Simulation summary

* cubic Laves phase lanthanum dialuminide: optB86b-vdW formation energy -0.52 eV per atom [expt.: formation enthalpy -36 kcal/mol, or -0.52 eV/atom (298 K)]
* orthorhombic LuNiSi3 (Cmmm, no. 65): OFR2 formation energy -0.67 eV per atom
* rhombohedral cesium germanium bromide: r2SCANh formation energy -1.26 eV per atom
* cubic HfRh3 (Pm-3m, no. 221): r²SCAN formation energy -0.78 eV per atom
* Cr2(SO4)3 (R-3): PBE+D3 (remark: D3 may have made this false) formation energy -1.52 eV per atom [expt.: formation enthalpy -2931 kJ/mol (298 K)]
* cubic calcium zirconate: r2SCANh formation energy -3.42 eV per atom [expt.: CaZrO3 (Pnma): formation enthalpy -1767 kJ/mol (298 K, Kubaschewski's thermochemical tables)]
* inyoite (CaB3O3(OH)5·4H2O): revPBE+D3 formation energy -1.51 eV per atom
* half-Heusler ErPdBi: revTPSS formation energy -0.91 eV per atom